GW (G₀W₀@PBE) run on rock-salt BaS (space group Fm-3m), +2% biaxial strain in the (001) plane finished: theoretical E_g = 3.51 eV [observed: unstrained BaS (Fm-3m): band gap = 3.88 eV]
PBE0 run on rock-salt KF, at 9 GPa finished: theoretical E_g = 10.22 eV [observed: KF (Fm-3m) at ambient pressure: band gap = 10.9 eV]
PET-OMat-S (machine-learned potential) run on tetragonal BeLiAs (space group P4/nmm, no. 129) finished: ΔE_f = -0.49 eV/atom
DFT-PBEsol run on cubic BaSnO3 (space group Pm-3m) finished: polycrystalline Poisson's ratio ν (Hill average) = 0.237, polycrystalline longitudinal sound velocity = 6.265 km/s, transverse elastic wave velocity in the polycrystal = 3.680 km/s, Θ_D (elastic) = 503.1 K [observed: Poisson's ratio = 0.221 (polycrystal, 95% dense, ultrasonic pulse-echo), longitudinal speed of sound = 6150 m/s (cubic perovskite), transverse speed of sound = 3814 m/s (ceramic, 95% dense, ultrasonic pulse-echo), Debye temperature = 497 K (single crystal, calorimetric, flux-grown, undoped)]
DFT-PBEsol run on tetragonal Al₂Ti (space group I4/mmm, no. 139) finished: atomic volume = 15.9 A^3/atom [observed: Al2Ti (Cmmm): volume = 16.09 Å³/atom (diffraction)]
DFT-PBEsol run on trigonal ordered In₀.₅Al₀.₅N (space group P3m1, no. 156) finished: hole effective mass (harmonic mean over directions) = 0.402 m_e
DFT-PBEsol run on tetragonal IrCu₂Nb (space group P4/mmm, no. 123) finished: ΔE_f = -0.02 eV/atom
SCAN run on NiAs-type NiBi (space group P63/mmc) finished: density of electronic states g(E) within roughly 0.2 eV on either side of the Fermi level = 0.592 states/eV per atom, Fermi-surface average of v_F = 6.453 10⁵ m/s